First-principles data

Compound	Space group	System	Method	Calculated energy band gap [eV]	experimental value
VNb2CN2	P-6m2	at the lattice parameters of TaNb2CN2	WC	0.0	-
ordered Sc0.5Ga0.5N	P-4m2	uniaxially strained by +4.5% along [100]	HSEsol	3.0	-
3C-SiC	F-43m	+2.25% biaxial strain in the (110) plane, other dimensions held	HSE06@PBE	2.2	unstrained SiC (F-43m): band gap 2.3 eV
In3Al4As3Sb4	R3m	at the lattice parameters of In3Ga4As3Sb4	GGA-PBEsol	0.0	-
ordered Ga1.5Al0.5O3	Cm	-	PBE0@PBE	4.9	Ga1.5Al0.5O3 (alloy, monoclinic beta, C2/m): band gap 5.15 eV (film, XPS energy loss onset)
AgS	C2/c	-2.4% (001) biaxial strain, out-of-plane dimension fixed	GGA-PBEsol	0.0	-
YIn2GaO6	R3	under uniaxial strain of +2% in the [1-100] direction, other dimensions fixed	HSE	3.3	-
Ga2AlP3	I-4m2	-	HSE06@PBE	2.3	-
SnGeSiN4	P21/m	-3% (001) biaxial strain, out-of-plane dimension fixed	HSE06@PBE	3.7	-
ordered In0.5Ga0.5S	R3m	-	WC	0.8	-
Cs2NaInCl6	Fm-3m	-	PBE0@PBE	5.1	optical gap 4.9 eV (powder, UV-vis absorption)
Ca3HfTi2O9	P-3m1	at the lattice parameters of Sr3HfTi2O9	WC	2.2	-
K2NaGaP2	Ibam	-	GGA-PBEsol	1.2	-
HfPbO4	P-4m2	-	GGA-PBE	0.3	-
ordered W0.5Mo0.5Te2	P-6m2	biaxial ε∥ = -1.6%, (0001) plane	HSE06@PBE	1.1	-
YTaO4	P-4m2	under 1.5 GPa	HSE06@PBE	4.4	YTaO4 (phase not stated) at ambient pressure: optical gap 5.0 eV (luminescence excitation spectrum)
BaFeO3	P63/mmc	+4.5% shear strain between [1-100] and [11-20]	GGA-PBEsol	0.0	-
Al2PAs	R3m	-1% biaxial strain in the (0001) plane	PBE+D3(BJ)	1.3	-
ordered Mg0.5Zn0.5O	P3m1	biaxial ε∥ = +0.5%, (0001) plane	GGA-PBEsol	1.8	Mg0.5Zn0.5O (alloy): band gap 4.5 eV (film)
TiS2	-	sheet, on the lattice of HfS2	HSE	1.4	-
BaPd2PAs	P4/mmm	biaxial ε∥ = +1%, (001) plane	GGA-PBE	0.0	-
tetragonal HfO2	-	biaxial ε∥ = -0.8%, (001) plane	GW (G0W0@PBE)	6.3	HfO2 (phase not stated): band gap 6.0 eV (gate oxide)
ordered AlP0.75As0.25	Amm2	uniaxially strained by +1.2% along [010]	rSCAN	1.7	-
orthorhombic perovskite CaTiO3	-	uniaxially strained by -0.5% along [001]	WC	2.4	unstrained CaTiO3 (Pnma): band gap 3.6 eV (approximate)